orthorhombic yttrium niobate (#65); rSCAN; calculated bandgap energy: 2.72 eV; vs observed: YNbO4 (C2/c): band gap = 4.1 eV
cubic silver (#225); LAK; avg. Fermi velocity vF: 14.45 10⁵ m/s; ħω_p (directional average): 8.963 eV; direction-averaged ρλ: 9.065 10⁻¹⁶ Ω m²; vs observed: plasma energy = 9.2 eV (optical constants)
cubic tungsten trioxide; PBEsol (remark: without LO-TO splitting); highest phonon wavenumber at q = 0 (without LO–TO splitting): 589 cm^-1
GdPt2In7 (I4/mmm); PBE+U; lattice parameter a: 4.656 angstrom; c-axis lattice parameter: 21.86 angstrom
monoclinic magnesium zinc oxide (MgZn3O4) (#6); HSE06@PBE; calculated lowest direct bandgap: 3.104 eV; vs observed: MgZn3O4 (alloy, P63mc): band gap = 3.83 eV (film, optical absorption)
trigonal gallium aluminum nitride (GaAl3N4) (#156), uniaxially strained by -1.6% along [0001]; GW (G0W0@PBE); calculated lowest direct bandgap: 4.999 eV; vs observed: Al0.75Ga0.25N (alloy, wurtzite, P63mc): band gap = 5.25 eV (film, 300 K, deep-UV photoluminescence)
SnGeSb2Te5 (Cm), +2% uniaxial strain along [001]; PBE; E_strain: 1.100 meV per atom; stress along the uniaxial loading direction (positive for tension): 0.594 GPa
hexagonal In2SeS (#187); PBE+D3(BJ); directionally averaged hole effective mass (harmonic mean): 0.173 m_0
monoclinic CoNi2Pt intermetallic (#10); EAM (force field); Hill-averaged shear modulus GH: 65.47 GPa; Hill Young's modulus EH: 177.2 GPa; isotropic Poisson ratio (VRH): 0.353; vL (polycrystal): 4.662 km s⁻¹; transverse sound velocity vt of the polycrystalline aggregate: 2.221 km s⁻¹; Debye temperature derived from elastic moduli: 328.4 K
monoclinic FePtNi2 intermetallic (#10); MACE-MPA-0 (machine-learned potential); volume per atom: 12.6 Å³/atom
ScInGa2O6 (P-3m1); PBEsol; electron effective mass: 0.29 m_0
trigonal Al3P2As (#156); LDA; directionally averaged hole effective mass (harmonic mean): 0.307 m_0